Cs3CuS2 (No. 167) / HSE06 / theoretical band-gap energy: 3.04 eV
KLi2As (Pmmn) / r2SCAN / theoretical band-gap energy: 1.20 eV
Ba3Sr2F10 (R-3m) / HSE06 / theoretical band-gap energy: 8.73 eV
Rb2HgBeF6 (No. 225) / PBE0 / theoretical band-gap energy: 5.38 eV
Ba2WO5 (No. 99) / HSE06 / theoretical band-gap energy: 4.57 eV [lab value: Ba2WO5 (Pnma): band gap = 3.9 eV (powder, UV-vis diffuse reflectance)]
Sn2Ge5Te2I10 (No. 164) / HSE06 / theoretical band-gap energy: 0.70 eV
LiPO3 (No. 20) / HSE06 / theoretical band-gap energy: 7.81 eV
BiF5 (No. 140) / HSE06 / theoretical band-gap energy: 0.00 eV
EuAl3B (No. 221) / r2SCAN / theoretical band-gap energy: 0.00 eV
KCuMoS4 (No. 82) / DD-r²SCANH with spin-orbit coupling / theoretical band-gap energy: 2.32 eV
Pd2SeSCl2 (No. 8) / HSE06 / theoretical band-gap energy: 1.57 eV
K2NbVCl6 (No. 164) / HSE06 / theoretical band-gap energy: 2.65 eV